Simulation summary

crystal; space group; case; measured; method; remark; computed band gap [eV]
Mg2Hf3ZrIn2; Fmmm, no. 69; -; -; r²SCAN; -; 0.0
In6CN2; P-1, no. 2; -; -; HSE; -; 0.0
W2RuPt; I4/mmm, no. 139; (100)-oriented surface, film 7.8 angstroms in thickness; -; HSE; -; 0.0
ScTlGeCl6; P312, no. 149; (11-20)-oriented surface, film 6.7 angstroms in thickness; -; HSEsol; -; 4.6
La2PdO2; I4/mmm, no. 139; (101)-oriented surface, film 11.3 angstroms in thickness; -; r²SCAN; doubtful: the gap is so narrow that the bands may be crossed or inverted; 0.1
ZrNbMn2; Fm-3m, no. 225; (110)-oriented surface, film 6.5 angstroms in thickness; -; PBEsol+DMFT; -; 0.0
In2TeS; Cm, no. 8; -; -; B3PW91; -; 1.2
Ga4Al2In2Te3SeS4; Cm, no. 8; -; -; rev-vdW-DF2; -; 0.5
FeNiGe; P-62m; -; -; HSE; -; 0.0
HfZrPd2Ge2; Pmn21, no. 31; -; -; HISS+SOC; -; 0.0
Sc2Se2Te; Immm, no. 71; (100)-oriented surface, film 5.9 angstroms in thickness; -; HSEsol; -; 0.8
CuInGa3; P21/m, no. 11; (010)-oriented surface, film 7.8 angstroms in thickness; -; GGA-PBEsol; -; 0.0
ScHfZn2; Fm-3m, no. 225; (110)-oriented surface, film 9.3 angstroms in thickness; -; HISS; -; 0.0
ZrTaSi; -; slab cut parallel to the (001) plane, film thickness ~7 Å, plane indexed on the ordered lattice, Hf replacing the outermost Zr atoms; -; HSE03+SOC; -; 0.0
Ag2PdF4; P21/c; -; -; GGA-PBEsol; -; 0.9
Pb2SeTe; Pmn21; -; PbSe0.5Te0.5 (alloy, Fm-3m): band gap 0.3 eV (300 K, optical gap); HSE; -; 1.0
SrBiF5; C2/c, no. 15; -; -; HSE; -; 6.0
Pt4AgPdGe2; Cm, no. 8; -; -; HISS+SOC; -; 0.0
Sr2CuAu3Sn4; P1; -; -; r²SCAN; -; 0.0
ZnPSeS2; C2/m, no. 12; -; -; HISS+SOC; -; 3.3
CdZn3Se2Te2; R3m, no. 160; (11-20)-oriented surface, film 10.5 angstroms in thickness; -; GGA-PBEsol; -; 1.5
MnCo4Ni4; -; slab cut parallel to the (100) plane, film thickness ~11 Å, plane indexed on the ordered lattice, Pt replacing the outermost Ni atoms; -; HSEsol; -; 0.0
NaLiZnSe2; C2/m, no. 12; -; -; PBEsol+D3(BJ); -; 1.7
Sc3HfSn2C2; P3m1; (11-20) surface, 6.7 Å film; -; HISS; -; 0.0